With DFT (PBEsol), we obtain for the (010) face of Ga2 Nb1 Sb2 Sc1 (space group Amm2, orthorhombic) (7.9 Å thick film) a WF of 4.30 eV. Calculations on the (11-20) face of C1 N1 Nb2 (space group P3m1, trigonal) (8.1 Å thick film) with r2SCAN meta-GGA yield a WF of 3.80 eV. Calculations on the (101) face of Mn1 Sn2 (space group I4/mcm, tetragonal) (8.2 Å thick film) with DFT (PBEsol) yield a WF of 4.34 eV. With DFT (PBEsol), we obtain for a two-dimensional structure of Pt1 Se3 Te1 Ti1 a WF of 4.47 eV. Calculations on the (110) surface of AlCu (space group P4/mmm) (4.0 Å film) with DFT-LDA yield a WF of 4.49 eV. With DFT (PBE), we obtain for the (100) face of Au9 Hg1 Sn2 (space group C2, monoclinic) (13.1 Å thick film) a WF of 4.57 eV. With PBE+D3(BJ), we obtain for a two-dimensional structure of S2 Se2 Sn1 Zr1 (space group P2/m, monoclinic) (layer count 1) a WF of 6.13 eV. With DFT (PBE), we obtain for the (010) face of As1 Mo2 P1 (space group Pmc2$_1$, orthorhombic) (12.8 Å thick film) a WF of 3.50 eV. With DFT (PBE), we obtain for a (001)-cut slab of C1 Zr1 (around 9 angstroms thick, outermost zirconium swapped out for titanium) a WF of 4.69 eV. With r2SCAN meta-GGA, we obtain for the (100) surface of K2Au3 (space group Immm) (7.3 Å film) a WF of 3.12 eV. Calculations on the (10-10) surface of HfTa2C3 (space group P-3m1) (8.3 Å film) with revPBE yield a WF of 3.99 eV. Calculations on the (11-20) face of delafossite PdCoO$_2$ (7.2 Å thick film) with DFT (PBE) yield a WF of 4.68 eV. As measured, PdCoO2 (R-3m) has a work function of 7.8 eV (single crystal, (0001) face, scanning tunnelling microscopy). With rev-vdW-DF2, we obtain for the (11-20) face of WC-type NbN (10.2 Å thick film) a WF of 4.29 eV. Experimentally, NbN (phase not stated) has a work function of 3.92 eV. Calculations on the (010) face of Hf1 O4 W1 (space group Pmmm, orthorhombic) (10.3 Å thick film) with DFT (PBE) yield a WF of 3.16 eV. Calculations on the (0001) face of D024 HfPd$_3$ (7.0 Å thick film) with r2SCAN meta-GGA yield a WF of 4.95 eV. Calculations on a two-dimensional structure of graphite (C) (space group P6$_3$/mmc, hexagonal) (3-layer-thick film) with rev-vdW-DF2 (remark: doubtful) yield a WF of 4.45 eV. Experiment gives C (P63/mmc) a work function of 4.8 eV (film, 7 layers, Kelvin probe force microscopy in ultra-high vacuum). With DFT (PBE), we obtain for the (001) face of MnP-type IrSi (space group Pnma, orthorhombic) (6.3 Å thick film) a WF of 4.84 eV. Experiment gives IrSi (Pnma) a work function of 5.08 eV (photoemission in UHV). With DFT (PBE), we obtain for the (100) face of B2 C1 La1 Ni2 (space group I4/mmm, tetragonal) (7.6 Å thick film) a WF of 3.74 eV. With DFT (PBEsol), we obtain for the (111) face of L12 Fe$_3$Ge (8.3 Å thick film) a WF of 4.78 eV. With DFT (PBEsol), we obtain for the (11-20) face of Au1 Bi1 Cu1 Sn1 (space group P3m1, trigonal) (4.4 Å thick film) (remark: doubtful) a WF of 4.35 eV. With r2SCAN meta-GGA, we obtain for a (111)-cut slab of Au (around 12 angstroms thick, outermost gold swapped out for platinum) a WF of 5.77 eV. With DFT (PBE), we obtain for the (100) surface of Ga3N2As (space group I-4m2) (5.3 Å film) a WF of 4.16 eV. With r2SCAN meta-GGA, we obtain for the (010) face of Co1 Mn1 P1 (space group Pnma, orthorhombic) (5.1 Å thick film) (remark: doubtful) a WF of 4.48 eV. With DFT-LDA, we obtain for the (0001) surface of 4H-Ag (space group P63/mmc) (16.5 Å film) a WF of 4.86 eV. In the lab, Ag (Fm-3m) shows a work function of 4.74 eV.